First-principles data

Within a fit to the RPA's screening (on r2SCAN's bands), pyrochlore Y₂Ti₂O₇ is found to have an inverse screening length μ of 1.43 Å⁻¹.

CoSc₇Br₁₂ (R3̄) (start: HSE06) was studied in G₀W₀@HSE06, where its smallest direct quasiparticle gap from G0W0 on top of HSE06 equals 1.06 eV and its difference between the lowest direct and fundamental band gaps (E_dir − Eg) from G₀W₀ on top of HSE06 equals 0.03 eV.

InAsTe (Pnma) was studied in hybrid DFT (HSE06), where its theoretical energy band gap equals 0.76 eV.

Within r2SCAN+rVV10, Pb₂SiS₆ (Ibam) is found to have a formation energy from the elements of -0.25 eV atom⁻¹.

a (111)-oriented MgCo surface (Fd3̄m) was studied in DFT (r2SCAN), where its r²SCAN ΔE_ads(O) equals -2.01 eV, its r²SCAN ΔE_ads(C) equals 1.58 eV and its r²SCAN adsorption energy difference ΔE_C* − ΔE_O* equals 3.592 eV.

The (11-1) surface of Dy3NTe3 (P21/c) was studied in r2SCAN+rVV10 (remark: about 0.9 eV more on a face of like energy; 4f levels left out), where its EA (semi-local DFT) equals 3.72 eV and its ionisation energy I at the semilocal level equals 5.12 eV.

Within hybrid DFT (HSE06), GeSiS₃ (P2₁/c) is found to have a theoretical energy band gap of 2.90 eV.

Within DFT (r2SCAN), a (001)-oriented Cu2Sb-type MnAlGe surface (P4/nmm) (remark: on (001), C next to Al, H to Al and Ge) is found to have a r²SCAN barrier height Eb for dissociative chemisorption of gaseous CH₄ of 1.166 eV and a r2SCAN TS energy for CH₄ dissociation relative to the gas-phase molecule and clean surface of 1.17 eV.

YNiGe₂ (Cmcm) was studied in DFT (r2SCAN), where its volumetric mass density equals 6.91 g/cm^3, its energy above the convex hull of competing phases equals -16 meV per atom, its E_coh per atom equals 4.88 eV atom⁻¹ and its density of states at the Fermi energy equals 0.39 per eV per atom.

Within r2SCAN+rVV10, Na₂Pb₃S₄ (C2/m) is found to have a volumetric mass density of 5.44 g/cm^3, an energy above the convex hull of competing phases of 40 meV per atom and an E_coh per atom of 3.48 eV atom⁻¹.

Within r2SCAN0, CuMg15Si8O32 (C2/m) (remark: the magnetic order is undecided) is found to have a maximum atomic magnetic moment μ_max of 0.81 Bohr magnetons and a saturation magnetic polarisation Js of 0.02 T.

a (010)-oriented BaCaZn surface (Cmcm) was studied in r2SCAN+rVV10, where its surface energy σ equals 0.35 J/m².

Within DFT (r2SCAN), Sr₃Al₂N₄ (Pnna) is found to have a magnetic moment of 0.00 μB/atom.

SrGdBi (P4/nmm) was studied in r2SCAN+rVV10, where its modulus of rigidity equals 23 GPa and its modulus of elasticity equals 58 GPa.

Measurements on Hf (P63/mmc) find a volume of 22.35 Å³/atom (diffraction). alpha-Hf was studied in r2SCAN+rVV10, where its volume equals 22.1 Å³ per atom.

In₂SnO₅ (Cmc2₁) was studied in hybrid DFT (HSE06), where its magnetic moment equals 0.00 μB/atom.

Within DFT-PBEsol, double perovskite Ca₂ScTaO₆ is found to have a formation energy from the elements of -3.30 eV atom⁻¹.

Within HSE06, as a correction to r2SCAN+rVV10, a (100)-oriented SrSb₂O₄ surface (C2/m) is found to have an ionization energy of the lowest-energy surface (HSE06) of 5.72 eV and an electron affinity (EA) from the HSE06 hybrid functional of 1.78 eV.

Within DFT (r2SCAN), Nb₃C (Pmmn) is found to have a volumetric mass density of 7.89 g/cm^3, an energy above the convex hull of competing phases of 81 meV per atom, an E_coh per atom of 7.09 eV atom⁻¹ and a density of states at the Fermi energy of 0.46 per eV per atom.

HfVAs (Pnma) was studied in DFT (r2SCAN) (remark: the magnetic order is undecided), where its maximum atomic magnetic moment μ_max equals 0.70 Bohr magnetons, its saturation magnetic polarisation Js equals 0.00 T, its modulus of the electron spin polarization P(EF) equals 0.00 % and its energy change from FM to the most stable non-FM ordering equals -2 meV per magnetic atom.

The Ni interstitial in MgHg₂Te₃ (Cc) was studied in the study of a defect (r2SCAN+rVV10, against HSE06's band edges), where its ΔHf of the defect at EF = E_VBM + Eg/2 in its most favorable growth limit equals 1.42 eV and its interstitial E_f at EF = Eg/2 (elemental chemical potential) equals 1.31 eV.

Within DFT (r2SCAN), ZrMn₆GaSi₅ (P6̄m2) is found to have a modulus of rigidity of 126 GPa and a modulus of elasticity of 301 GPa.

Within DFT (r2SCAN), ErPdSi (Pmmn) is found to have a K0 of 125 GPa.

Within DFT (r2SCAN), interstitial He in Mo2Si (I4/mcm) is found to have a binding energy of an extra helium atom to the host lattice of -4.23 eV, an effective volume of one added helium atom of 6.8 Å^3 and a change in total magnetic moment of the cell on adding one He atom of 0.00 Bohr magnetons.